{"compound": "baddeleyite (ZrO2)", "method": "HSE03", "theoretical minimum vertical band gap [eV]": 5.011, "experimental value": "smallest direct gap 5.3 eV (monoclinic, electron energy loss spectroscopy)"}
{"compound": "ZnMg2O3", "space_group": "I4/mmm", "system": "(001) in-plane biaxial strain of +1.5%", "method": "HSE06", "theoretical minimum vertical band gap [eV]": 4.993}
{"compound": "ordered CdS0.25Se0.75", "space_group": "Cm", "system": "[010] axis strained uniaxially by +3%", "method": "PBE", "theoretical minimum vertical band gap [eV]": 0.688}
{"compound": "ZnMgLi4SiGeO8", "space_group": "Pm", "system": "at p = 3 GPa", "method": "PBEsol", "theoretical minimum vertical band gap [eV]": 3.968}
{"compound": "SnGeSi2O8", "space_group": "P3", "system": "at p = 6 GPa", "method": "HSE06@PBE", "theoretical minimum vertical band gap [eV]": 4.952}
{"compound": "ordered Ge0.25Si0.75O2", "space_group": "P2/m", "system": "(010) in-plane biaxial strain of +1%", "method": "HSE03", "theoretical minimum vertical band gap [eV]": 5.499}
{"compound": "Hf2BaSrO6", "space_group": "P4/mmm", "method": "HSE06@PBE", "theoretical minimum vertical band gap [eV]": 5.681}
{"compound": "AlBNAs", "space_group": "P-6m2", "system": "lattice fixed to that of AlBNP", "method": "PBE0", "theoretical minimum vertical band gap [eV]": 1.511}
{"compound": "BiAuNH", "space_group": "R3m", "method": "LDA", "remark": "doubtful: the gap is so narrow that the bands may be crossed or inverted", "theoretical minimum vertical band gap [eV]": 0.174}
{"compound": "SnHf2SiO8", "space_group": "I-4m2", "system": "(001) in-plane biaxial strain of +1.5%", "method": "HSE06@PBE", "theoretical minimum vertical band gap [eV]": 5.068}
{"compound": "Cd4SbB3O10", "space_group": "Cm", "system": "(010) in-plane biaxial strain of -2%", "method": "HSE06@PBE", "theoretical minimum vertical band gap [eV]": 4.065}
{"compound": "4H-SiC", "method": "PBE", "theoretical minimum vertical band gap [eV]": 3.368, "experimental value": "SiC (cubic, F-43m): smallest direct gap 6.0 eV (300 K)"}
{"compound": "HfBaO2F2", "space_group": "R3m", "system": "at p = 4.5 GPa", "method": "HSE06@PBE", "theoretical minimum vertical band gap [eV]": 6.497}
{"compound": "GaIn2ScO6", "space_group": "R3", "system": "(0001) in-plane biaxial strain of -2%", "method": "WC", "theoretical minimum vertical band gap [eV]": 2.430}
{"compound": "cubic ZrBaO3", "space_group": "Pm-3m", "system": "[111] axis strained uniaxially by +2.4%", "method": "GW (G0W0@LDA)", "theoretical minimum vertical band gap [eV]": 4.991, "experimental value": "unstrained ZrBaO3 (cubic perovskite, Pm-3m): smallest direct gap 4.86 eV (UV-visible transmittance)"}
{"compound": "Al2BiLaO6", "space_group": "Fm-3m", "method": "HSE06@PBE", "theoretical minimum vertical band gap [eV]": 3.808}